Simulation summary

r2SCAN+U gives SrLaCoFeO6 (space group P21/m) a volume of 11.4 Å³ per atom.
PBE gives monoclinic Mo<sub>2</sub>SbS<sub>2</sub> (space group P2<sub>1</sub>/m, monoclinic) a volume of 19.4 Å³ per atom. In the lab, it shows a volume of 18.68 Å³/atom (diffraction).
r2SCAN predicts that monoclinic KHTeO<sub>4</sub> (space group C2/c, monoclinic) has a volume of 13.8 Å³ per atom.
PBE predicts that MnPdF6 (space group Fm-3m) has a volume of 15.7 Å³ per atom.
r2SCAN predicts that tetragonal Nb<sub>2</sub>HfGe<sub>2</sub> (space group P4/mbm, tetragonal) has a volume of 17.2 Å³ per atom.
PBE predicts that Cs8S3 (space group Pm-3m) has a volume of 54.1 Å³ per atom.
r2SCAN+U predicts that Sr3Co2WO9 (space group P1) has a volume of 11.8 Å³ per atom.
r2SCAN+rVV10 predicts that trigonal Ti<sub>2</sub>Na<sub>5</sub>Cl<sub>12</sub> (space group P-3, trigonal) has a volume of 24.4 Å³ per atom.
r2SCAN+rVV10 gives monoclinic NiC<sub>4</sub>N<sub>4</sub>H<sub>4</sub> (space group C2/m, monoclinic) a volume of 12.6 Å³ per atom.
r2SCAN+U+rVV10 predicts that monoclinic MnTlF<sub>4</sub> (space group C2/c, monoclinic) has a volume of 14.7 Å³ per atom.
r2SCAN gives cubic ZrFe<sub>2</sub>Sb (space group Fm-3m, cubic) a volume of 15.5 Å³ per atom.
r2SCAN predicts that tetragonal Fe<sub>2</sub>ZrSi<sub>2</sub> (space group I4/mmm, tetragonal) (without spin polarization) has a volume of 13.6 Å³ per atom.
r2SCAN predicts that LiBaAuC4 (space group C2) has a volume of 19.1 Å³ per atom.
r2SCAN predicts that orthorhombic ZnAu<sub>3</sub> (space group Pmmn, orthorhombic) has a volume of 16.6 Å³ per atom. As measured, ZnAu3 (Cmce) has a volume of 16.26 Å³/atom (diffraction).
r2SCAN predicts that SrPr2Sc2O7 (space group I4/mmm) has a volume of 14.0 Å³ per atom.
r2SCAN predicts that hexagonal TlMgBa (space group P6<sub>3</sub>/mmc, hexagonal) has a volume of 34.4 Å³ per atom.